Calculated properties

Within HSE06@PBE, Zn<sub>2</sub>Ga<sub>2</sub>InAlO<sub>8</sub> (Pm, #6) (uniaxial strain ε = -1.5% along [100]) is found to have a computed E<sub>g</sub> of 3.39 eV.
Within GLLB-SC, ZnCdS<sub>2</sub> (P-4m2, #115) is found to have a computed E<sub>g</sub> of 2.62 eV.
Within vdW-DF-cx, chalcopyrite MgSiN<sub>2</sub> (I-42d, #122) is found to have a computed E<sub>g</sub> of 3.44 eV. Experimentally, MgSiN2 (wurtzite-type superstructure, orthorhombic, Pna21) has a band gap of 5.6 eV (powder, X-ray absorption and emission spectroscopy).
calcite LuBO<sub>3</sub> (R-3c, #167) (biaxial ε<sub>∥</sub> = +2%, (0001) plane) was studied in r2SCAN, where its computed E<sub>g</sub> equals 5.76 eV.
Within GW (G0W0 from PBE), h-BN (P63/mmc) is found to have a computed E<sub>g</sub> of 5.08 eV. Measurements on it find a band gap of 5.97 eV (hexagonal, single crystal).
Ga2AlP3 (P3m1) was studied in HSE06@PBE, where its computed E<sub>g</sub> equals 2.17 eV.
Within RPBE, Al<sub>2</sub>B<sub>2</sub>N<sub>3</sub>Sb (P3m1, #156) is found to have a computed E<sub>g</sub> of 0.00 eV.
Within mBJ, Ge3Si3N8 (Pm) is found to have a computed E<sub>g</sub> of 4.52 eV.
Mg3ZnS4 (P4/mmm) (at 6 GPa) was studied in PBE, where its computed E<sub>g</sub> equals 1.11 eV.
β-SiC was studied in PBE+D3(BJ), where its computed E<sub>g</sub> equals 1.54 eV. As measured, SiC (F-43m) has a band gap of 2.36 eV (3C, 298 K).
TiFeCu<sub>2</sub>Se<sub>4</sub> (I-42m, #121) was studied in r2SCAN (remark: doubtful), where its computed E<sub>g</sub> equals 0.55 eV.
MoPtSe<sub>4</sub> (P2/m, #10) was studied in rev-vdW-DF2, where its computed E<sub>g</sub> equals 0.00 eV.
Within PBE+D3(BJ), In4Se3S (P3m1) (-1% biaxial strain in the (0001) plane) is found to have a computed E<sub>g</sub> of 0.58 eV.
ZrHf<sub>2</sub>SSe<sub>5</sub> (P3m1, #156) (biaxial ε<sub>∥</sub> = +0.8%, (0001) plane) was studied in vdW-DF-C09, where its computed E<sub>g</sub> equals 0.40 eV.
Al<sub>2</sub>Ru (I4/mmm, #139) was studied in rVV10, where its computed E<sub>g</sub> equals 0.00 eV. In experiments on Al2Ru (Fddd), the band gap is 0.3 eV (polycrystal, 95% dense, Arrhenius fit of resistivity above 500 K).
Within HSE06@PBE, BaFBr (P4/nmm, #129) (in the SrFBr lattice) is found to have a computed E<sub>g</sub> of 5.47 eV.
Cu<sub>3</sub>Ag<sub>3</sub>N<sub>2</sub> (P-4m2, #115) (uniaxial strain ε = +0.75% along [110]) was studied in LDA, where its computed E<sub>g</sub> equals 0.46 eV.
Mg<sub>5</sub>Se<sub>4</sub>Te (I-4m2, #119) was studied in PBEsol, where its computed E<sub>g</sub> equals 1.81 eV.
Within rSCAN, TaCa<sub>2</sub>O<sub>4</sub> (Cmce, #64) is found to have a computed E<sub>g</sub> of 0.00 eV.
Ga<sub>2</sub>B<sub>2</sub>N<sub>3</sub>P (Pmm2, #25) was studied in PBE+D3(BJ), where its computed E<sub>g</sub> equals 0.00 eV.
AlN (Fm-3m, #225) (uniaxial strain ε = +2% along [111]) was studied in B3LYP, where its computed E<sub>g</sub> equals 6.04 eV. When unstrained AlN (P63mc) is measured, the band gap is 6.1 eV.
Within optB88-vdW, MoW<sub>4</sub>N<sub>5</sub> (P-6m2, #187) (uniaxial strain ε = +1% along [0001]) is found to have a computed E<sub>g</sub> of 0.00 eV.
PdGe<sub>2</sub> (I4/mcm, #140) was studied in PBE, where its computed E<sub>g</sub> equals 0.00 eV.
Li2Co3TaO8 (R-3m) was studied in r2SCAN, where its computed E<sub>g</sub> equals 1.74 eV.
Within PBE0@PBE, CaZnPF (P-6m2) (at 6 GPa) is found to have a computed E<sub>g</sub> of 2.68 eV.
TiZrHf<sub>2</sub>O<sub>8</sub> (P-42m, #111) (biaxial ε<sub>∥</sub> = +2.4%, (001) plane) was studied in RPBE, where its computed E<sub>g</sub> equals 3.35 eV.
TaBiO<sub>4</sub> (Cmmm, #65) (initial structure: P2/m) was studied in PBEsol0, where its computed E<sub>g</sub> equals 3.50 eV. Measurements on TaBiO4 (phase not stated) find a band gap of 2.7 eV.
WBi<sub>2</sub>O<sub>6</sub> (Aea2, #41) (uniaxial strain ∥ [001]: +1.6%, transverse dimensions constant) was studied in HSE06@PBE, where its computed E<sub>g</sub> equals 3.55 eV.
Within HSEsol, C (Fmmm, #69) is found to have a computed E<sub>g</sub> of 0.00 eV. In experiments on C (diamond, Fd-3m), the band gap is 5.45 eV (298 K).
W<sub>2</sub>SeTe<sub>3</sub> (P-3m1, #164) was studied in PBE, where its computed E<sub>g</sub> equals 0.42 eV.
Within RPBE, rock-salt RbCl is found to have a computed E<sub>g</sub> of 4.86 eV. In the lab, it shows a band gap of 8.3 eV.
Within HSEsol, PbFCl-type LaOI is found to have a computed E<sub>g</sub> of 4.73 eV. In the lab, LaOI (P4/nmm) shows a band gap of 4.82 eV (powder, diffuse reflectance).